{"formula": "anatase TiO2", "sg": "I41/amd", "xc": "MACE-MPA-0+D3(BJ) (machine-learned potential)", "atomic volume [Å^3/atom]": 11.6, "measured": "volume 12.01 Å³/atom (diffraction)"}
{"formula": "zinc-blende SiGe", "sg": "F-43m", "xc": "r2SCAN+rVV10", "remark": "without LO-TO splitting", "highest optical phonon frequency at Γ [cm⁻¹]": 418, "measured": "Si0.5Ge0.5 (diamond-type random alloy, Fd-3m): highest zone-centre phonon 490 cm⁻¹ (film, 300 K, Raman scattering)"}
{"formula": "LaOBiS2", "case": "sheet, +2% biaxial strain in its plane", "xc": "RPBE", "VBM depth below vacuum [eV]": 5.32}
{"formula": "germanium carbide", "case": "sheet", "xc": "HSEsol", "E_vac − E_CBM [eV]": 2.51}